Calculated properties

V (vanadium metal) in Im-3m, #229, at 6 GPa by PET-OMAD-S (machine-learned potential) -> average volume per atom 12.5 Å^3/atom [observed: V (Im-3m) at ambient pressure: volume 13.86 Å³/atom (diffraction)]
Be3ZnTe4 in P-43m by PBEsol -> incompressibility 58 GPa
half-Heusler MgCuBi in F-43m, #216 by PET-OMAD-S (machine-learned potential) -> Hill shear modulus 30.03 GPa, E_VRH 77.04 GPa, elastic stiffness constant C11 93.12 GPa, elastic stiffness constant C12 42.01 GPa, elastic stiffness constant C44 33.46 GPa, Poisson's ratio ν_H in the Hill approximation 0.282
zinc-blende BP in F-43m, +2.4% biaxial strain in the (001) plane by PBE0 -> calculated E_g (direct) 4.651 eV [observed: BP (F-43m): smallest direct gap 4.25 eV (film, photo- and electroreflectance)]
ordered Ta0.5Nb0.5P in Pc, #7 by PBE -> v_t (polycrystal) 3.652 km/s, Debye temperature from elastic constants 479.8 K
Ga4SbN3 in P-43m, #215 by PBEsol -> ρ 6.139 g/cc, nearest-neighbor distance averaged over all atoms 2.102 Å, lattice parameter along the a axis 4.929 Å, mean separation ⟨d⟩ between antimony and its 4 closest neighbors 2.424 Å, mean separation ⟨d⟩ between nitrogen and its 4 closest neighbors 2.056 Å
zinc-blende indium monophosphide by GLLB-SC -> calculated E_g (direct) 1.464 eV [observed: band gap 1.34 eV (298 K)]
rock-salt magnesium monosulfide by r2SCAN -> hole conductivity effective mass (directional harmonic mean) 0.520 m_e
BaSi2 (barium silicide) in R-3m, #166 by r2SCAN (remark: doubtful) -> ħω_p,ab 1.909 eV
ordered Ge0.25Si0.75 in Fmm2, #42, +2% uniaxial strain along [100] by HSE06 (remark: doubtful: the step to a band edge, which was taken from another method's bands, may not hold here) -> calculated energy band gap 0.58 eV
Mo3Ag in Pm-3n, #223 by r2SCAN (remark: without LO-TO splitting) -> maximum zone-center phonon frequency (no LO-TO splitting) 229 cm^-1
TiIrAl2 in I-4m2 by SevenNet-0 (machine-learned potential) -> lowest zone-center optical phonon frequency (negative if imaginary) 112.4 cm^-1
cubic BaF2 in Fm-3m by HSE06@PBE -> calculated E_g (direct) 9.080 eV [observed: smallest direct gap 11.0 eV (far-UV reflectance)]
ordered Mg0.5Hg0.5S in P-4m2, #115 by PBE+D3 -> average volume per atom 24.3 Å^3/atom
defect chalcopyrite mercury gallium sulfide by WC -> calculated E_g (direct) 1.713 eV [observed: smallest direct gap 2.84 eV (thiogallate, 300 K, optical)]
YAg2Sn in Fm-3m, #225 by LAK -> lowest zone-center optical phonon frequency (negative if imaginary) 76.69 cm^-1
Ag2AlGaTe4 in I-4 by PBE -> ΔH_f -0.33 eV per atom
CdCS3 in R-3c, #167 by SevenNet-0+D3(BJ) (machine-learned potential) -> Hill shear modulus 11.78 GPa, E_VRH 33.01 GPa, elastic stiffness constant C11 87.24 GPa, elastic stiffness constant C12 60.03 GPa, elastic stiffness constant C13 45.17 GPa, elastic stiffness constant C33 54.01 GPa
NaNbN2 in R-3m, #166 by MACE-MPA-0 (machine-learned potential) -> average volume per atom 12.4 Å^3/atom
half-Heusler VCoSn by PBEsol -> lowest zone-center optical phonon frequency (negative if imaginary) 228.5 cm^-1, birefringence Δn (n_e − n_o) 0.000
D022 VAl3 in I4/mmm, +1% biaxial strain in the (001) plane by PW91 -> average volume per atom 15.1 Å^3/atom
LuNiBC in P4/nmm, #129 by LDA -> calculated energy band gap 0.00 eV [observed: band gap 0 eV (a metal, no gap)]
ordered InP0.5Sb0.5 in P-4m2, #115 by PET-OMAD-S (machine-learned potential) -> ΔH_f -0.10 eV per atom
IrSn2 in Fm-3m, #225 by SCAN (remark: doubtful) -> mean magnitude of the group velocity on the Fermi surface 8.324 10⁵ m/s